SevenNet-0 (machine-learned potential) gives galena (lead sulfide) (space group #225) (under 1.5 GPa pressure) a volume per atom of 26 A^3/atom. In the lab, PbS (Fm-3m) at ambient pressure shows a volume of 26.15 Å³/atom (diffraction).

DFT (PBE) predicts that CdHgTe2 (space group #156) has a volume per atom of 37 A^3/atom.

MACE-MPA-0 (machine-learned potential) predicts that hcp hafnium (space group #194) has a volume per atom of 22 A^3/atom. Experiment gives Hf (P63/mmc) a volume of 22.38 Å³/atom (diffraction).

DFT (r2SCAN) gives ScCuSn (space group #216) a density of states N(E) averaged over approximately EF ± 0.2 eV of 0.141 states/eV per atom.

PET-OMAD-S (machine-learned potential) gives YLuNi2Sb2 (space group #115) an isotropic shear modulus μ (Hill approximation) of 55.30 GPa, a Young's modulus (Voigt–Reuss–Hill average) of 140.3 GPa, a highest Γ-point phonon frequency of the simulation cell of 214.3 cm^-1, an alloy formation enthalpy from the F-43m parent compounds LuNiSb and YNiSb of 3.81 meV per atom, a VRH Poisson's ratio of 0.269 and a polycrystalline longitudinal sound velocity of 4.520 km/s.

DFT (PBEsol) predicts that lanthanum scandate (space group #187) (with the lattice vectors of LaLuO3) has a mean nearest-neighbour (NN) spacing of 2.268 angstrom and an avg. NN distance at the Sc site (6 neighbors) of 2.224 angstrom.

DFT (r2SCAN) gives TiTaC2 (space group #123) a volume per atom of 11 A^3/atom.

DFT (PBEsol) gives ilmenite-type cadmium metastannate a theoretical density of 7.097 g/cm^3, a mean nearest-neighbour (NN) spacing of 2.095 angstrom, a cell parameter a of 5.493 angstrom, a lattice parameter c of 14.99 angstrom and a mean bond length at the Sn site for 6-fold coordination of 2.092 angstrom. As measured, it has a = 5.453, c = 14.96 Å. As measured, CdSnO3 (perovskite type, Pnma) has a density of 7.615 g/cm³ (X-ray cell volume).

DFT (PBEsol) gives PtAl3 (space group #187) (remark: doubtful) a density of states N(E) averaged over approximately EF ± 0.2 eV of 0.354 states/eV per atom.

DFT (PBEsol) predicts that 6H-silicon carbide (space group #186) (uniaxial [0001] strain of -0.8%) has a volume per atom of 10 A^3/atom. Experimentally, unstrained SiC (6-layer polytype, P63mc) has a volume of 10.36 Å³/atom (diffraction).

DFT (PBEsol) predicts that LuCu2Si2 (space group #139) has a basal-plane resistivity due to electron-phonon scattering at 300 K of 9.149 μΩ cm, an e-ph resistivity at 300 K (I ∥ c) of 10.19 μΩ cm, an electron-phonon coupling parameter of 0.192 and an electron MFP at 300 K of 19.48 nm.

GW (G0W0 from PBE) predicts that cooperite (platinum(II) sulfide) (under 5 GPa pressure) has a calculated lowest direct bandgap of 0.915 eV. In the lab, PtS (P42/mmc) at ambient pressure shows an optical gap of 0.8 eV (298 K).

PET-OMat-S (machine-learned potential) gives MgZn2Se3 (space group #119) an elastic stiffness constant C44 of 29.88 GPa, a VRH Poisson's ratio of 0.307, a polycrystalline longitudinal sound velocity of 4.322 km/s, a polycrystalline shear wave velocity of 2.279 km/s and a Debye temperature derived from elastic moduli of 260.4 K.

DFT (PBEsol) gives L12 ScGa3 a density of states N(E) averaged over approximately EF ± 0.2 eV of 0.432 states/eV per atom, a ħω_p (directional average) of 7.011 eV and an orientation-averaged ρλ product of 8.829 10⁻¹⁶ Ω m².

PBE+D3(BJ) predicts that zinc-blende BP (space group F-43m) (+1.6% uniaxial strain along [001]) has a calculated band gap of 1.1 eV. Measurements on unstrained BP (zinc blende, F-43m) find a band gap of 2.0 eV.

DFT (PBEsol) predicts that NiAs-type scandium monotelluride (uniaxial [0001] strain of -1.2%) has a mean transverse normal strain of 0.570 %.

DFT (PBEsol) predicts that Ti2Cd (space group I4/mmm) (+1.6% biaxial strain in the (001) plane) (remark: without LO-TO splitting) has a highest Γ-point phonon frequency of 272 cm^-1.

DFT (PBEsol) gives TiC (space group Fm-3m) (on the lattice of ZrC) a density of states N(E) averaged over approximately EF ± 0.2 eV of 0.183 states/eV per atom, an avg. Fermi velocity vF of 5.207 10⁵ m/s, an isotropic shear modulus μ (Hill approximation) of 80.57 GPa, a Young's modulus (Voigt–Reuss–Hill average) of 179.1 GPa, an elastic stiffness constant C11 of 130.2 GPa and an elastic stiffness constant C12 of 50.15 GPa. In the lab, unstrained TiC (face centered cubic, Fm-3m) shows a shear modulus of 186 GPa. In the lab, unstrained TiC (fcc, Fm-3m) shows a Young's modulus of 470 GPa.

DFT-LDA gives NaCl-type cesium iodide an electron band mass of 0.31 m_0. Experimentally, CsI (CsCl type, Pm-3m) has an electron mass of 0.42 m_e (band mass, not polaron mass).

PBE+D3(BJ) gives cadmium chloride (space group #166) (+2.4% (0001) biaxial strain, out-of-plane dimension fixed) a mean nearest-neighbour (NN) spacing of 2.670 angstrom, a distance from cadmium to the closest atom in its first coordination shell of 2.670 angstrom and a maximum distance from Cd to its first-shell neighbors of 2.670 angstrom.

DFT (r2SCAN) predicts that MgCu2 (space group #191) (with the lattice vectors of LaCu2) has a B0 of 11 GPa. Measurements on unstrained MgCu2 (Fd-3m) find a bulk modulus of 89.4 GPa (Voigt average from measured stiffnesses).

DFT (PBEsol) predicts that bcc potassium (under 4 GPa pressure) (remark: doubtful) has an αV/3 (300 K) of 13.92 ppm/°C and a Gruneisen gamma at 300 K of 0.722. When K (Im-3m) at ambient pressure is measured, the linear thermal expansion coefficient is 83 10⁻⁶/K (295 K) and the Grüneisen parameter is 1.34 (293 K, from expansion).

LDA+SOC gives cubic antiperovskite La3AlN (with the lattice vectors of La3InN) a density of states N(E) averaged over approximately EF ± 0.2 eV of 0.542 states/eV per atom.

DFT-LDA gives AlBNP (space group #156) a volume per atom of 11 A^3/atom.